With PET-OMat-S+D3(BJ) (machine-learned potential), we obtain for trigonal ordered In0.5Al0.25Ga0.25S0.25Se0.75 [P3m1, trigonal] (remark: doubtful: the cell and its end members may not have kept one structure) an energy of mixing ΔE_mix (reference states: In2Ga2SSe3 and In2Al2SSe3, both in space group P3m1) of -10.15 meV atom⁻¹.
Calculations on a germanium atom occupying a gallium lattice site (GeGa) in GaAs (substituted fraction x = 1/16) with PET-OMat-S+D3(BJ) (machine-learned potential) yield a ΔE_sub of 0.95 eV.
With DFT (PBE), we obtain for hexagonal ZrWSi [P-62m, hexagonal] a calculated density of 9.930 g/cm³, a mean NN distance of 2.642 Å, a lattice parameter along the a axis of 7.072 Å, a lattice constant c of 3.511 Å and a W–neighbour distance averaged over the 12 closest atoms of 2.901 Å.
With DFT (PBE), we obtain for trigonal ordered Mg0.5Zn0.5Se [P3m1, trigonal] a lattice parameter along the a axis of 4.147 Å, a lattice constant c of 6.787 Å, a calculated density of 4.068 g/cm³, a mean NN distance of 2.513 Å and a shortest interatomic distance d_min of 2.486 Å.
With r2SCAN meta-GGA, we obtain for a neutral magnesium-site vacancy (VMg) in orthorhombic MgInAlO4 [Imma, orthorhombic] (supercell of 28 atoms) an average outward relaxation of the first-neighbor shell around the defect of 0.159 Å and a maximum host-atom displacement of 0.234 Å.
Calculations on the (001) face of nisbite (NiSb2) (slab thickness = 11.7 Å) with DFT (PBE) yield a density of states within about 0.2 eV of the Fermi energy of 0.545 states/eV per atom.
Calculations on cubic YLu3Ni4Sb4 [P-43m, cubic] with DFT (PBEsol) yield an aggregate shear-wave velocity VS of 2.678 km s⁻¹ and a θD from the mean sound velocity of 326.4 K.
With DFT (PBEsol), we obtain for triclinic HfZr2SnO8 [P-1, triclinic] a calculated density of 6.722 g/cm³, a mean NN distance of 2.076 Å, a lattice parameter along the a axis of 4.825 Å, a unit-cell parameter b of 5.800 Å, a lattice constant c of 5.804 Å and a Zr–neighbour distance averaged over the 6 closest atoms of 2.094 Å.
With DFT (PBEsol), we obtain for the (110) surface of tetragonal LaVO4 [I41/amd] (10.5 Å film) a surface energy of 0.67 J/m^2.
With DFT-LDA, we obtain for orthorhombic Fe2CoNi [Pmmm, orthorhombic] a density of states within about 0.4 eV of the Fermi energy of 1.425 states/eV per atom, a spin polarization near EF of 5.21 % and a maximum atom-resolved spin moment of 2.117 μB.
Calculations on triclinic ordered Ta0.75Nb0.25NO [P1, triclinic] with DFT (PBEsol) yield a calculated density of 9.881 g/cm³, a mean NN distance of 2.018 Å, a lattice parameter along the a axis of 4.957 Å, a unit-cell parameter b of 5.025 Å, a lattice constant c of 5.176 Å and a Ta–neighbour distance averaged over the 7 closest atoms of 2.087 Å.
With vdW-DF-cx, we obtain for the (11-20) δ′-NbN surface [P63/mmc, hexagonal] (slab thickness = 7.5 Å) (remark: doubtful: it includes the strain energy of another functional's geometry) a surface energy of 3.23 J/m^2.
Calculations on monoclinic Al5InAs5P [Cm, monoclinic] with DFT (PBEsol) yield a hole effective mass (harmonic mean over directions) of 0.227 m0 and an energy of mixing ΔE_mix (reference states: Al5InP6 and Al5InAs6, both in space group Cm) of 0.369 meV atom⁻¹.
Calculations on a sheet of monoclinic CuFeCl4 [C2/m, monoclinic] (2 ML) with rev-vdW-DF2 yield a vacuum work function of 6.39 eV.
With PET-OMat-S (machine-learned potential), we obtain for tetragonal Mg2Pr [I41/amd, tetragonal] an average volume per atom of 27.5 Å3/atom. Experimentally, Mg2Pr (Fd-3m) has a volume of 27.33 Å³/atom (diffraction).
With optB88-vdW, we obtain for a boron atom occupying a carbon lattice site (BC) in rhombohedral Zr2CN [R-3m, rhombohedral] (dopant: B, 25%) a density of states within about 0.4 eV of the Fermi energy of 0.256 states/eV per atom.
With MACE-MPA-0 (machine-learned potential), we obtain for a neutral Si vacancy (site 2 of 2) in SnSi3O8 [Cmmm] (24-atom cell, from the pure elements) a formation energy E_f of 12.01 eV.
Calculations on LuS [P63/mmc] with BLYP yield a computed electronic band gap of 0.00 eV.
With DFT-LDA, we obtain for a (100) film of RbGaF4 (approximately 7 Å thick, indexed in the unit cell of the ordered structure) (remark: doubtful) an EA of 3.52 eV.
With PBE+D3, we obtain for a sheet of Janus SnSSe (4 ML) an energy of cleavage of 0.32 J/m^2.
With DFT (PBE), we obtain for the (010) orthorhombic PtNiSi2 surface [Pmc21, orthorhombic] (slab thickness = 11.5 Å) a density of states within about 0.2 eV of the Fermi energy of 0.484 states/eV per atom.
With GFN1-xTB (tight binding), we obtain for a neutral silicon-site vacancy (VSi) (site 3 of 3) in trigonal NbSi3C4 [P3m1, trigonal] (supercell of 32 atoms) a density of states within about 0.4 eV of the Fermi energy of 0.606 states/eV per atom.
With DFT (PBEsol), we obtain for the (11-20) rhombohedral Al2NP surface [R3m, rhombohedral] (slab thickness = 6.9 Å) a surface energy of 0.58 J/m^2.
With r2SCAN meta-GGA, we obtain for the (10-10) Zr2AlN MAX phase surface (slab thickness = 5.6 Å) a density of states within about 0.2 eV of the Fermi energy of 0.678 states/eV per atom.
Calculations on Li4MgHg2Ge [R3m] with DFT (PBEsol) yield a lattice parameter along the a axis of 4.559 Å, a lattice constant c of 22.85 Å, a calculated density of 6.370 g/cm³, a mean NN distance of 2.749 Å and a shortest interatomic distance d_min of 2.717 Å.
Calculations on a neutral molybdenum-on-selenium antisite (MoSe) (site 2 of 3) in trigonal TaMoSe3Te [P3m1, trigonal] (24-atom supercell, referenced to the pure elements) with DFT-LDA (remark: doubtful: it includes the strain energy of another functional's geometry) yield a formation energy E_f of 3.76 eV.
Calculations on a sheet of 1T-CrTe2 (4 ML) with DFT-LDA yield a net spin moment of 0.79 μ_B/atom.
With DFT (PBE), we obtain for a neutral arsenic-on-copper antisite (AsCu) in orthorhombic K2CuAs [Cmcm, orthorhombic] (supercell of 32 atoms) an average outward relaxation of the first-neighbor shell around the defect of -0.035 Å and a maximum host-atom displacement of 0.409 Å.
Calculations on a (010) film of TiRuO4 (approximately 13 Å in thickness, {110}-oriented with respect to the parent tetragonal axes) with r2SCAN meta-GGA yield a density of states within about 0.2 eV of the Fermi energy of 0.336 states/eV per atom, a spin polarization near EF of -76.01 % and a maximum atom-resolved spin moment of 1.111 μB.
With HSE03, we obtain for the (11-20) surface of CuPt-ordered InAlP2 [R3m] (8.0 Å film) a computed electronic band gap of 1.93 eV. In the lab, In0.5Al0.5P (zincblende random alloy, F-43m) shows a smallest direct gap of 2.6 eV (film, low-temperature optical absorption).
Calculations on the (11-20) trigonal LiGaS2 surface [P3m1, trigonal] (slab thickness = 3.8 Å) with DFT-LDA yield a computed electronic band gap of 3.19 eV. Measurements on bulk LiGaS2 (orthorhombic Pna21) find a band gap of 4.15 eV (single crystal, optical absorption).
Calculations on the (110) half-Heusler ScNiSb surface (slab thickness = 6.4 Å) with DFT (PBEsol) yield a vacuum work function of 4.05 eV.